Computed values

formula, symmetry, system, functional, remark, result, expt.
β-lithium phosphate, -, "+2.4% uniaxial strain along [001], other dimensions held", GGA-PBEsol, -, conduction-band effective mass 0.60 m_0, -
TiTa3Co8, P-4m2, -, GGA-PBEsol, -, net magnetic moment μ 0.24 μ_B/atom, -
ZrTi3N4, R-3m, +3% biaxial strain in the (0001) plane, DFT-LDA, -, calculated band gap 0.00 eV, -
niobium phosphide, I4_1md, -, GGA-PBEsol, -, lowest optical-branch frequency at the BZ center (negative for an imaginary mode) 180.6 cm⁻¹, -
InBN2, P3m1, -, r2SCAN meta-GGA, -, hole effective mass (harmonic mean over directions) 0.424 m_0, -
Sr3HfMn2O9, P4mm, -, GGA-PBEsol, -, net magnetic moment μ 0.00 μ_B/atom, -
Sn2Si5Ge7, Imm2, Imm2 order with 43% unlike pairs, B3LYP, -, calculated band gap 1.34 eV, -
SiGe, P-3m1, +0.8% biaxial strain in the (11-20) plane, GFN1-xTB (tight binding), -, E(ε) − E(0) 1.352 meV/atom; average of the two in-plane principal stresses (tension taken as positive) 1.190 GPa, -
Al2YScO6, P4/mmm, -, SevenNet-l3i5 (machine-learned potential), -, E_form -3.02 eV/atom, -
LaVF6, Cmme, -, PBE+U, -, maximum site-projected spin moment 1.900 μB, -
ZrSSe, P3m1, on the lattice of SnSSe, optB86b-vdW, -, calculated band gap 0.39 eV, "unstrained ZrSSe (alloy, P-3m1): band gap 1.32 eV (optical absorption)"
NbW3Si8, Cmmm, -, GGA-PBE, doubtful: it includes the strain energy of another functional's geometry, E_form -0.36 eV/atom, -
CuFeSe2, P-42m, -, GGA-PBEsol, not the ground state, ρ 6.244 g/cm^3; ⟨dNN⟩ 2.350 Å; lattice parameter a 5.227 Å; lattice parameter c 5.399 Å; shortest distance between copper and a neighbouring atom 2.393 Å, "CuFeSe2 (eskebornite, Pm-3m): density 5.35 g/cm³ (directly measured)"
2H-aluminum nitride, -, +1.5% biaxial strain in the (0001) plane, r2SCAN meta-GGA, -, E(ε) − E(0) 6.892 meV/atom; average of the two in-plane principal stresses (tension taken as positive) 6.896 GPa, -
GeSi2, I-4m2, "+1% biaxial strain in the (001) plane, other dimensions held", GGA-PBEsol, -, E(ε) − E(0) 2.529 meV/atom; average of the two in-plane principal stresses (tension taken as positive) 1.921 GPa, -
AlGaPtPd, P4mm, -, SevenNet-l3i5 (machine-learned potential), doubtful: it relaxed to a cell whose proportions differ from the given one's by over 8%, GH 12.92 GPa; VRH Young's modulus 37.60 GPa; c11 150.0 GPa; c12 141.4 GPa; c13 127.7 GPa; c33 158.0 GPa, -